Ga2MgTe4 (I-42m) / r2SCAN+rVV10 / atomic volume: 31.6 Å^3/atom
RhSbSe (Pmn2_1) / HSE / calculated bandgap: 0.13 eV
Cr3I4Li3Te4 (R3m) / r²SCAN / ΔE vs. competing phases: 130 meV per atom
CsPZn (P4/nmm) / HSE / calculated direct gap Eg^dir: 0.79 eV
BaF8MgPb2 (P4/mmm) / HSE / atomic volume: 15.2 Å^3/atom
NiSn (P6_3/mmc) / r²SCAN / modulus of rigidity: 54 GPa / Young's modulus E: 143 GPa
F6NbV (Fm-3m) / r²SCAN / crystal density: 3.30 g cm⁻³ / ΔE vs. competing phases: 10 meV per atom / E_coh: 5.24 eV per atom
cubic rubidium sulphide / r²SCAN / atomic volume: 39.1 Å^3/atom [experiment: volume 37.31 Å³/atom (diffraction)]